Relaxed structures from a DFT study of 3C-SiC (F-43m) with Tl on 6.25% of the Si sites (3.0×10²¹ cm⁻³); periodic array of neutral dopants, at the undoped r2SCAN lattice

They can include metastable forms, forms that only their symmetry keeps from distorting, and reference structures, such as a clean host or a free molecule. Many lattices were held, and may come from another functional.

A doped cell (TlSi15C16, net moment 0.3 μB), relaxed in r2SCAN on the undoped crystal's lattice:
{"group": "I-43m", "cell": {"a": 8.713}, "sites": [["C", "8c", 0.1431, 0.1431, 0.1431], ["C", "24g", 0.1224, 0.1224, 0.6256], ["Si", "6b", 0, 0, 0.5], ["Si", "24g", 0.0013, 0.2532, 0.2532], ["Tl", "2a", 0, 0, 0]]}
